Q: What does HSE06@PBE give for the (110) facet of diamond (carbon) (H-terminated 6.3 Å slab)?
A: The ionization potential is 3.9 eV.

Task: estimate the PBEsol result for a neutral Xe interstitial in ScGaAl2Se6 [R3] (40-atom cell).
Answer: calculated electronic gap between occupied and empty levels 0.307 eV

Task: estimate the r2SCAN result for C1 Hf4 N3 [C2/m, #12] (remark: doubtful: it includes the strain energy of another functional's geometry).
Answer: ΔEf -1.8 eV atom⁻¹

Task: estimate the PBE result for Al on the Si site (AlSi) (site 3 of 4) in Ge1 Si1 [P1, #1] (1 out of 16).
Answer: lattice constant a 3.998 angstrom, b-axis lattice constant 6.526 angstrom, lattice parameter c 7.409 angstrom, average distance from the dopant site to its 4 nearest neighbors 2.468 angstrom and relative change in mean atomic volume 0.612 %

Q: What does optB88-vdW give for CuBiSCl2 [Cmcm]?
A: The calculated largest energy gap near the Fermi level is 0.676 eV and the calculated electronic gap between occupied and empty levels is 0.676 eV.
Measurements on CuBiSCl2 (Cmcm) find an optical gap of 1.25 eV (at an unstated temperature, by diffuse reflectance, on a polycrystalline sample).

Task: estimate the r2SCAN result for the (100) surface of Nb2AsP [Imm2] (10.2 Å film) (remark: doubtful: it includes the strain energy of another functional's geometry).
Answer: surface energy γ 2.5 J/m²

Task: estimate the PBE result for a neutral N vacancy (site 1 of 3) in Ta2Nb2CN3 [P3m1] (32-atom cell).
Answer: average outward movement of the atoms coordinating the defect site -0.005 angstrom and maximum host-atom displacement 0.046 angstrom

Q: What does revPBE give for Au on the Pd site (AuPd) in MoSi2-type HfPd2 (1 out of 18) (remark: doubtful: it includes the strain energy of another functional's geometry)?
A: The energy of substitution is 0.0 eV.

Q: What does PBEsol give for the Cu1 Ni1(100) surface [C2/m, #12] (4.0 Å thick film)?
A: The average nearest-neighbor distance ⟨dNN⟩ is 2.421 angstrom, the distance between the top and bottom atomic planes of the slab is 2.083 angstrom and the minimum atomic pair distance r_min is 2.366 angstrom.

Q: What does PBE give for TiTaVMoSi8 [Pmm2]?
A: The volumetric mass density is 5.832 g/cm³, the average nearest-neighbor distance ⟨dNN⟩ is 2.498 angstrom, the lattice constant a is 3.495 angstrom, the b-axis lattice constant is 3.557 angstrom, the lattice parameter c is 13.75 angstrom and the average distance between Ta and its 8 nearest neighbours is 2.643 angstrom.

Task: estimate the PBEsol result for neutral Ti on the Zr site (TiZr) (site 1 of 2) in Hf1 O8 Ti1 Zr2 [Cmm2, #35] (24 atoms per supercell, pure elements as reference) (remark: doubtful: it includes the strain energy of another functional's geometry).
Answer: formation enthalpy 1.6 eV

Q: What does LDA give for a (11-20) film of C1 Hf1 W1 (about 8 Å thick, with zirconium in place of the outermost hafnium)?
A: The DOS near EF (about ±0.2 eV) is 0.721 states/eV per atom.

Task: estimate the PBE result for the Ge4 S1 Sn1 Te4(010) surface [Cm, #8] (8.4 Å thick film).
Answer: ionization potential 4.8 eV

Task: estimate the PBEsol result for Si on the Sb site (SiSb) in a sheet of Bi1 Sb1 Se1 Te2 (1 out of 4) (remark: doubtful: the moment doesn't fit the electron count, so bands are partly filled on this k-mesh).
Answer: calculated electronic gap between occupied and empty levels 0.000 eV

Q: What does r2SCAN give for the (11-20) surface of InScO3 [R3c] (8.1 Å film)?
A: The ionization potential is 6.8 eV.

Task: estimate the PBE result for the (11-20) surface of Sc2Al [P63/mmc] (4.9 Å film).
Answer: DOS near EF (about ±0.2 eV) 1.916 states/eV per atom